First-principles data

Task: estimate the optB86b-vdW result for fluorite-type SrCl2 in Fm-3m.
Answer: bulk modulus K 38 GPa
Measurements on it find a bulk modulus of 36.2 GPa.

Task: estimate the PET-MAD, Reuss's bound at 300 K, on a structure that the potential relaxed and DFT didn't result for orthorhombic GaLaO$_{3}$ in Pnma.
Answer: bulk modulus K 163 GPa
When it is measured, the bulk modulus is 165 GPa (second-order Birch-Murnaghan fit to published V-P data).

Q: What does PBE+D3 give for Fe3Si in Fm-3m?
A: The bulk modulus K is 220 GPa.

Q: What does hybrid DFT (HSE06) give for rock-salt CaTe?
A: The bulk modulus K is 39 GPa.
When it is measured, the bulk modulus is 41.8 GPa (high-pressure X-ray diffraction).

Q: What does r2SCAN0 give for benitoite (BaO$_{9}$Si$_{3}$Ti)?
A: The bulk modulus K is 128 GPa.
When it is measured, the bulk modulus is 117.9 GPa (benitoite, low-pressure hexagonal, single crystal, single-crystal X-ray diffraction compression).

Q: What does vdW-DF-cx give for rock-salt BrNa in Fm-3m?
A: The bulk modulus K is 20 GPa.
In experiments on it, the bulk modulus is 19.9 GPa (rocksalt, 293 K).

Task: estimate the PBE+D3 result for B1 BaS.
Answer: bulk modulus K 45 GPa
When it is measured, the bulk modulus is 39.42 GPa (powder).

Task: estimate the revPBE+D3 result for rock-salt MgO.
Answer: bulk modulus K 160 GPa
When it is measured, the bulk modulus is 162.2 GPa (periclase, adiabatic, ultrasonic).